Simulation summary

OFR2 gives TlGeP (P3m1) a reflectance at 589 nm of 42.00 %, a refractive index at 589 nm of 3.584, an extinction coefficient at 589 nm of 1.925, a refractive index at 193 nm of 0.969 and an extinction coefficient at 193 nm of 2.310. rSCAN gives Hf3Ta2WN6 (P3m1) (+3% uniaxial strain along [11-20]) a reflectance at 589 nm of 40.70 %, a refractive index at 589 nm of 2.876, an extinction coefficient at 589 nm of 2.092, a refractive index at 193 nm of 2.511 and an extinction coefficient at 193 nm of 1.580. PBEsol gives CrB-type BNb (Cmcm) (+3% biaxial strain parallel to (010), zero out-of-plane strain) a reflectance at 589 nm of 51.85 %, a refractive index at 589 nm of 3.186, an extinction coefficient at 589 nm of 2.990, a refractive index at 193 nm of 1.798 and an extinction coefficient at 193 nm of 2.381. HSE06+BSE predicts that GaAl2N3 (Imm2) has a reflectance at 589 nm of 15.90 % and a refractive index at 589 nm of 2.326. Measurements on GaAl2N3 (alloy, P63mc) find a refractive index of 2.211 (film, along c, prism coupling at 632.8 nm). PBEsol predicts that Al5As2NSb2 (Cm) has a reflectance at 589 nm of 33.26 %, a refractive index at 589 nm of 3.676, an extinction coefficient at 589 nm of 0.410, a refractive index at 193 nm of 1.129 and an extinction coefficient at 193 nm of 2.410. PBEsol gives AlO3Ti (Pnma) (biaxially strained by +3% in the (001) plane) a reflectance at 589 nm of 13.73 %, a refractive index at 589 nm of 2.108, an extinction coefficient at 589 nm of 0.338, a refractive index at 193 nm of 2.341 and an extinction coefficient at 193 nm of 1.368. PBEsol predicts that BaNb4O6 (P4/mmm) has a reflectance at 589 nm of 46.73 %, a refractive index at 589 nm of 2.728, an extinction coefficient at 589 nm of 2.566, a refractive index at 193 nm of 1.628 and an extinction coefficient at 193 nm of 1.293. PBEsol gives FeO6Pb2Ta (P4/mmm) (-3.6% biaxial strain parallel to (110), zero out-of-plane strain) (remark: not the ground state; doubtful) a reflectance at 589 nm of 20.98 %, a refractive index at 589 nm of 2.472, an extinction coefficient at 589 nm of 0.677, a refractive index at 193 nm of 2.158 and an extinction coefficient at 193 nm of 1.869. GW (G0W0 from HSE06) predicts that hexagonal NiO3Sr (at 3 GPa) has a reflectance at 589 nm of 16.69 %, a refractive index at 589 nm of 2.381, an extinction coefficient at 589 nm of 0.000, a refractive index at 193 nm of 1.236 and an extinction coefficient at 193 nm of 1.508. WC gives Hg2SSe3Zn2 (P-42_1m) a reflectance at 589 nm of 28.68 %, a refractive index at 589 nm of 3.036, an extinction coefficient at 589 nm of 0.859, a refractive index at 193 nm of 1.994 and an extinction coefficient at 193 nm of 1.643. PBEsol gives La2O5Se2Sn2 (I4/mmm) a reflectance at 589 nm of 23.63 %, a refractive index at 589 nm of 2.769, an extinction coefficient at 589 nm of 0.546, a refractive index at 193 nm of 2.115 and an extinction coefficient at 193 nm of 1.811. PBEsol predicts that As3GaIn2 (C2/m) has a reflectance at 589 nm of 62.10 %, a refractive index at 589 nm of 4.368, an extinction coefficient at 589 nm of 4.158, a refractive index at 193 nm of 0.927 and an extinction coefficient at 193 nm of 2.171. HSE06+BSE predicts that CsLa2O4Rb (P-6m2) (under uniaxial strain of -3% in the [1-100] direction) has a reflectance at 589 nm of 11.99 % and a refractive index at 589 nm of 2.059. PBEsol gives MoO12W3 (I4mm) (remark: doubtful: two programs disagree under PBEsol) a reflectance at 589 nm of 26.07 %, a refractive index at 589 nm of 2.953 and an extinction coefficient at 193 nm of 0.897. HSE06 gives Ba2MgO6Se (Fm-3m) a reflectance at 589 nm of 11.14 %, a refractive index at 589 nm of 2.002, an extinction coefficient at 589 nm of 0.000, a refractive index at 193 nm of 2.022 and an extinction coefficient at 193 nm of 0.062. TPSS gives C3Hf4Sn (P6_3/mmc) a reflectance at 589 nm of 52.24 %, a refractive index at 589 nm of 3.318, an extinction coefficient at 589 nm of 3.024, a refractive index at 193 nm of 1.769 and an extinction coefficient at 193 nm of 1.961. PBEsol predicts that CGeLaZn2 (Cmcm) (biaxially strained by -0.8% in the (001) plane) has a reflectance at 589 nm of 48.41 %, a refractive index at 589 nm of 3.126, an extinction coefficient at 589 nm of 2.686, a refractive index at 193 nm of 1.212 and an extinction coefficient at 193 nm of 2.058. TASK gives Bi3Ga4P (P-43m) (using the Ga4AsBi3 cell parameters) a reflectance at 589 nm of 35.64 %, a refractive index at 589 nm of 3.129, an extinction coefficient at 589 nm of 1.548, a refractive index at 193 nm of 1.186 and an extinction coefficient at 193 nm of 2.222. LDA predicts that CoCuLuP2 (I-4m2) has a reflectance at 589 nm of 48.14 %, a refractive index at 589 nm of 3.003, an extinction coefficient at 589 nm of 2.672, a refractive index at 193 nm of 2.127 and an extinction coefficient at 193 nm of 2.088. rev-vdW-DF2 predicts that HIrS2 (Pmn21) (remark: doubtful) has a reflectance at 589 nm of 30.19 %, a refractive index at 589 nm of 2.825 and an extinction coefficient at 589 nm of 1.248. r2SCAN gives antiperovskite AlCYb3 a reflectance at 589 nm of 59.52 %, a refractive index at 589 nm of 1.045, an extinction coefficient at 589 nm of 2.478, a refractive index at 193 nm of 0.857 and an extinction coefficient at 193 nm of 1.177. r2SCAN gives BCr2 (I4/mcm) a reflectance at 589 nm of 60.47 %, a refractive index at 589 nm of 3.596, an extinction coefficient at 589 nm of 3.906, a refractive index at 193 nm of 1.333 and an extinction coefficient at 193 nm of 2.506. PBEsol predicts that CoO2S2Sr2Zn (P3m1) has a reflectance at 589 nm of 16.07 %, a refractive index at 589 nm of 2.319, an extinction coefficient at 589 nm of 0.190, a refractive index at 193 nm of 2.205 and an extinction coefficient at 193 nm of 1.382. r2SCAN gives BaO8Sr3 (Pmm2) (+1.12% shear deformation between [001] and [100]) a reflectance at 589 nm of 7.189 %, a refractive index at 589 nm of 1.733, an extinction coefficient at 589 nm of 0.000, a refractive index at 193 nm of 1.974 and an extinction coefficient at 193 nm of 0.147. PBEsol gives GaRh2Ti2Zn (C2/m) a reflectance at 589 nm of 52.35 %, an extinction coefficient at 589 nm of 3.028, a refractive index at 193 nm of 1.261 and an extinction coefficient at 193 nm of 2.114. r2SCAN-L gives HgMg2O3 (P2/m) a reflectance at 589 nm of 18.81 %, a refractive index at 589 nm of 2.464, an extinction coefficient at 589 nm of 0.374, a refractive index at 193 nm of 1.605 and an extinction coefficient at 193 nm of 0.724. LDA gives Cd5S4Se (I4/m) a reflectance at 589 nm of 32.46 %, a refractive index at 589 nm of 3.634, an extinction coefficient at 589 nm of 0.218, a refractive index at 193 nm of 1.444 and an extinction coefficient at 193 nm of 2.059. HSE06+BSE predicts that lithium niobate-type GeO3Zn has a reflectance at 589 nm of 12.04 % and a refractive index at 589 nm of 2.062. r2SCAN gives PdSe2 (Pa-3) (at 4 GPa) a reflectance at 589 nm of 39.71 %, a refractive index at 589 nm of 2.427, an extinction coefficient at 589 nm of 2.088, a refractive index at 193 nm of 1.736 and an extinction coefficient at 193 nm of 1.283. r2SCAN predicts that C3NbTa2V (Cm) (using the Ta2HfVC3 cell parameters) has a reflectance at 589 nm of 52.98 %, a refractive index at 589 nm of 3.675, an extinction coefficient at 589 nm of 3.067, a refractive index at 193 nm of 2.081 and an extinction coefficient at 193 nm of 2.189. PBEsol gives CaSc2HfO6 (P-6m2) a reflectance at 589 nm of 14.69 %, a refractive index at 589 nm of 2.242, an extinction coefficient at 589 nm of 0.054, a refractive index at 193 nm of 2.405 and an extinction coefficient at 193 nm of 1.409. PBEsol predicts that Ag2SSnTe3Zn (Cm) (biaxially strained by -2% in the (001) plane) has a reflectance at 589 nm of 30.57 %, a refractive index at 589 nm of 3.230, an extinction coefficient at 589 nm of 0.846, a refractive index at 193 nm of 1.440 and an extinction coefficient at 193 nm of 2.087.